rock-salt CdS (space group Fm-3m), +2.4% biaxial strain in the (111) plane by DFT-HSE06 => atomic volume 21 Å³/atom; vs expt.: unstrained CdS (F-43m): volume = 24.81 Å³/atom (diffraction)
ordered NiS0.5Se0.5 (space group P-4m2) by DFT-PBEsol => atomic volume 17 Å³/atom
Ca2TiO4 (calcium titanium oxide) (space group I4/mmm) by DFT-HSE06 => atomic volume 12 Å³/atom
intermetallic WNb4 (space group C2/m) by DFT-PBEsol => atomic volume 17 Å³/atom
Pb3H4Br2 (space group P-3m1) by DFT (LDA) => atomic volume 20 Å³/atom
CdPb3SeTe3 (space group Cm), at a pressure of 2 GPa by PET-OMat-S (machine-learned potential) => atomic volume 31 Å³/atom
AlIn5As3Sb3 (space group Amm2) by MACE-MPA-0 (machine-learned potential) (remark: doubtful: this method may have relaxed the cell to another structure than the given one) => atomic volume 26 Å³/atom
Al4CdAs2P2S (space group Pm), +1.5% isotropic strain within the (001) plane by DFT-PBEsol => atomic volume 23 Å³/atom
SnSrP2O8 (space group C2/m) by DFT-HSE06 => atomic volume 13 Å³/atom; vs expt.: SnSrP2O8 (C2/c): volume = 13.23 Å³/atom (293 K, diffraction)
ordered Mg0.4Zn0.6S0.2Te0.8 (space group R3m) by DFT-PBEsol => atomic volume 28 Å³/atom
ErSeI (space group Pmmn) by r²SCAN+D3(BJ) (remark: not the ground state) => atomic volume 35 Å³/atom
PdScNS (space group P4/mmm) by DFT (LDA) => atomic volume 13 Å³/atom
Bi2Si3S9 (space group P6_3/m) by SevenNet-0+D3(BJ) (machine-learned potential) => atomic volume 26 Å³/atom
intermetallic Sc5AuAg4 (space group P4/mmm) by DFT-r2SCAN => atomic volume 20 Å³/atom
SnZrSe2S2 (space group P-4), +1.6% isotropic strain within the (110) plane by DFT-r2SCAN => atomic volume 32 Å³/atom
SnF4 (tin(IV) fluoride) (space group C2/c) by r²SCAN+D3(BJ) (remark: doubtful) => atomic volume 11 Å³/atom; vs expt.: SnF4 (I4/mmm): volume = 13.01 Å³/atom (diffraction)
D022 Pt3V (space group I4/mmm), +1.5% isotropic strain within the (100) plane by DFT-r2SCAN => atomic volume 15 Å³/atom; vs expt.: unstrained Pt3V (I4/mmm): volume = 14.36 Å³/atom (diffraction)
ordered GaAs0.2Sb0.8 (space group I-4), +1.5% isotropic strain within the (110) plane by MACE-MPA-0 (machine-learned potential) => atomic volume 29 Å³/atom
TaAu6Sb (tantalum gold antimonide) (space group P4/mmm) by DFT-r2SCAN => atomic volume 19 Å³/atom
In2PbC (space group P63/mmc) by r²SCAN+SOC => atomic volume 21 Å³/atom
C18H16S2 (space group P21/c), at 1.5 GPa by rVV10 => atomic volume 9 Å³/atom; vs expt.: C18H16S2 (P21/c) at ambient pressure: volume = 10.58 Å³/atom (300 K, diffraction)
Pt5Ge (space group C2/m) by DFT-PBEsol => atomic volume 15 Å³/atom
ZnBe2SSe2 (space group Cmc2_1) by PET-MAD-S 1.6 (machine-learned potential) => atomic volume 18 Å³/atom
VPdS2 (space group P-6m2) by DFT (LDA) => atomic volume 15 Å³/atom
Ta3W13 (space group Amm2), at 10 GPa by DFT-r2SCAN => atomic volume 16 Å³/atom
CS2 (carbon disulfide) (space group P4_2/mnm) by optB88-vdW => atomic volume 26 Å³/atom
In4B2N3As3 (space group P3m1) by DFT-PBEsol => atomic volume 17 Å³/atom
rock-salt YS (space group Fm-3m) by DFT-HSE06 => atomic volume 21 Å³/atom; vs expt.: volume = 20.65 Å³/atom (diffraction)
VLuPO (space group Pmma) by SevenNet-l3i5 (machine-learned potential) => atomic volume 16 Å³/atom
ordered CdS0.2Se0.6Te0.2 (space group R3m) by PET-OMat-S (machine-learned potential) => atomic volume 24 Å³/atom
W2MoReSe8 (tungsten molybdenum rhenium selenide) (space group Imm2), +3% isotropic strain within the (010) plane by r²SCAN+D3(BJ) => atomic volume 21 Å³/atom
W2RuCo5 (space group Amm2) by DFT-PBEsol => atomic volume 12 Å³/atom